Calculated properties

C4Hf3NZr2 (Cm, #8) (-3% biaxial strain in the (100) plane) was studied in PBEsol, where its longest Zr bond length in the first coordination shell equals 2.325 Å and its strain perpendicular to the (100) plane equals 1.601 %.
Fe2MnNi9 (Cmmm, #65) (+3% biaxial strain in the (100) plane, other dimensions held) was studied in PET-OMat-S (machine-learned potential), where its elastic strain energy equals 25.52 meV atom⁻¹ and its direction-averaged in-plane stress σ_ip (positive for tension) equals 11.43 GPa.
AlGa2InO8Zn2 (Pm, #6) (-1.5% uniaxial strain along [100]) was studied in PET-OMat-S (machine-learned potential), where its elastic strain energy equals 1.363 meV atom⁻¹ and its uniaxial stress (tension positive) equals -2.547 GPa.
Within r2SCAN, AgLiO (I4/mmm, #139) (started as I-4m2) is found to have a relative total energy (R3m phase taken as zero) of -232.0 meV atom⁻¹.
Within PBEsol, C3NZr4 (Pm-3m, #221) (on the lattice of Ti4C3N) is found to have a calculated band gap E_g of 0.0 eV.
Within rev-vdW-DF2+U, MnTe2Zn (Cm, #8) is found to have a magnetic moment of 0.0 μ_B/atom.
CoFe2MnNi8 (C2/m, #12) was studied in PBE, where its shortest bond length from Mn to its first coordination sphere equals 2.501 Å and its longest Mn bond length in the first coordination shell equals 2.528 Å.
Experimentally, Zn (P63/mmc) has a volume of 15.21 Å³/atom (diffraction). Within PBEsol, hcp zinc is found to have a mean atomic volume of 14 A^3/atom.